{"compound": "LaMn2O6", "space_group": "P-31m", "method": "SevenNet-0 (machine-learned potential)", "minimum optical phonon frequency ω_min at the Γ point (imaginary modes negative) [cm⁻¹]": 111.8}
{"compound": "Ag4S3O3", "space_group": "P1", "system": "+1% biaxial strain in the (100) plane", "method": "r2SCAN", "d_max from Ag to its first coordination shell [Å]": 2.356, "out-of-plane strain normal to (100) [%]": -1.837}
{"compound": "Ti5HfN6", "space_group": "P-3m1", "method": "GFN1-xTB (tight binding)", "cell volume per atom [Å³ per atom]": 9.3}
{"compound": "BaMn2As2O", "space_group": "P4/mmm", "method": "AM05", "N(E) within ~0.4 eV of EF [states/eV per atom]": 0.630, "maximum spin magnetic moment on a single atom [Bohr magnetons]": 3.201}
{"compound": "MgLuCu2", "space_group": "Fm-3m", "method": "r2SCAN", "minimum optical phonon frequency ω_min at the Γ point (imaginary modes negative) [cm⁻¹]": 86.25}
{"compound": "WPtNi2", "space_group": "I-4m2", "method": "HSE06", "N(E) within ~0.2 eV of EF [states/eV per atom]": 0.448, "average Fermi velocity [10⁵ m/s]": 4.142}
{"compound": "CdI2-type HfSe2", "system": "+1.6% uniaxial strain along [1-100]", "method": "rVV10", "cell volume per atom [Å³ per atom]": 26.0}
{"compound": "GaGeTe", "space_group": "C2/m", "system": "+1.5% uniaxial strain along [100]", "method": "rVV10", "remark": "doubtful: it relaxed to a cell whose proportions differ from the given one's by over 8%", "minimum optical phonon frequency ω_min at the Γ point (imaginary modes negative) [cm⁻¹]": 38.00}
{"compound": "Co4AlInGaGe", "space_group": "Pmm2", "method": "PBEsol+SOC", "net magnetic moment μ [Bohr magnetons per atom]": 0.22}
{"compound": "ordered KCaAs0.5P0.5", "space_group": "P-4m2", "method": "PBEsol+SOC", "remark": "doubtful", "hole effective mass (harmonic mean over directions) [m₀]": 1.302}
{"compound": "InGaAlVAs4", "space_group": "Pm", "system": "+1.6% uniaxial strain along [100]", "method": "r2SCAN", "maximum spin magnetic moment on a single atom [Bohr magnetons]": 1.929, "E(ε) − E(0) [meV per atom]": 1.650, "uniaxial stress (+ tensile, − compressive) [GPa]": 1.362}
{"compound": "Cs2Na2TiTe4", "space_group": "C222", "method": "PBEsol", "formation enthalpy [eV atom⁻¹]": -0.90}
{"compound": "CdSnSeTe", "space_group": "R-3m", "system": "on the lattice of PbSnSeTe", "method": "rVV10+U", "N(E) within ~0.2 eV of EF [states/eV per atom]": 0.129}
{"compound": "SrAg5", "space_group": "P6/mmm", "method": "optB88-vdW", "cell volume per atom [Å³ per atom]": 21.9, "experimental value": "volume = 21.47 Å³/atom (diffraction)"}
{"compound": "Al4AsBi3", "space_group": "R3m", "method": "PBEsol", "N(E) within ~0.2 eV of EF [states/eV per atom]": 0.038, "modulus of rigidity (Hill average) [GPa]": 24.71, "VRH Young's modulus [GPa]": 63.27, "elastic stiffness coefficient c11 [GPa]": 84.43, "elastic stiffness coefficient c12 [GPa]": 31.84, "elastic stiffness coefficient c13 [GPa]": 26.40}
{"compound": "FePtCu2", "space_group": "P4mm", "method": "PET-OMat-S (machine-learned potential)", "minimum optical phonon frequency ω_min at the Γ point (imaginary modes negative) [cm⁻¹]": 103.4}
{"compound": "Na3BrI2", "space_group": "I4/mmm", "method": "r2SCAN", "average electronic part of the relative permittivity": 3.014, "mean long-wavelength refractive index": 1.736, "optical birefringence (extraordinary minus ordinary)": -0.007}
{"compound": "ZrCuIn", "space_group": "F-43m", "method": "HSE06", "formation enthalpy [eV atom⁻¹]": -0.28}
{"compound": "Sr2CdO3", "space_group": "Immm", "system": "on the lattice of Ca2CdO3", "method": "HSE06", "calculated Eg [eV]": 1.71}
{"compound": "NbS", "space_group": "P-6m2", "method": "HSE06", "minimum optical phonon frequency ω_min at the Γ point (imaginary modes negative) [cm⁻¹]": 372.8}
{"compound": "RbIrS2", "space_group": "P-3m1", "system": "on the lattice of KIrS2", "method": "PBEsol", "calculated Eg [eV]": 1.29}
{"compound": "Cu3PSe4", "space_group": "P-43m", "system": "-0.5% biaxial strain in the (001) plane", "method": "PBEsol", "cell volume per atom [Å³ per atom]": 20.1, "experimental value": "unstrained Cu3PSe4 (Pmn21): volume = 20.45 Å³/atom (diffraction)"}
{"compound": "MgAgInSn", "space_group": "Cm", "method": "PBEsol", "formation enthalpy [eV atom⁻¹]": -0.06}
{"compound": "SrHgF4", "space_group": "P4/mmm", "method": "LDA", "remark": "doubtful", "hole effective mass (harmonic mean over directions) [m₀]": 2.333}
{"compound": "ordered In0.5Ga0.25Al0.25As0.25Sb0.75", "space_group": "Cm", "method": "r²SCAN+SOC", "calculated Eg [eV]": 0.21}
{"compound": "ordered Cd0.2Hg0.6Zn0.2S", "space_group": "R3m", "system": "at 1.5 GPa", "method": "r2SCAN", "unit-cell parameter a [Å]": 4.057, "unit-cell parameter c [Å]": 50.47, "crystal density [g/cm³]": 6.507, "average nearest-neighbor distance [Å]": 2.464, "minimum distance from Cd to its nearest neighbors [Å]": 2.507, "d_max from Cd to its first coordination shell [Å]": 2.511}
{"compound": "AgBiF4", "space_group": "I4_1/amd", "method": "PBEsol", "electron effective mass m* [m₀]": 1.10}
{"compound": "Ba2BiNbO6", "space_group": "C2/m", "system": "-0.8% uniaxial strain along [001]", "method": "PBEsol", "calculated smallest direct gap [eV]": 2.051, "experimental value": "Ba2BiNbO6 (double perovskite, R-3): smallest direct gap = 3.24 eV (film, UV-vis transmission and reflection)"}
{"compound": "CsCoO2", "space_group": "P4/nmm", "method": "r2SCAN", "remark": "not the ground state; doubtful: two programs disagree under PBEsol", "minimum optical phonon frequency ω_min at the Γ point (imaginary modes negative) [cm⁻¹]": 55.83}
{"compound": "BaAgSeF", "space_group": "P4/nmm", "system": "+2% uniaxial strain along [100]", "method": "PBEsol", "remark": "without LO-TO splitting", "top zone-centre optical mode [cm⁻¹]": 259}
{"compound": "BaSrPtSi", "space_group": "R3m", "method": "PBEsol", "ρ0λ within the basal plane [10⁻¹⁶ Ω m²]": 26.87, "νH": 0.327}
{"compound": "ordered Cd0.5Hg0.25Zn0.25Se0.5S0.5", "space_group": "Pmm2", "method": "HSE06", "formation enthalpy [eV atom⁻¹]": -0.67}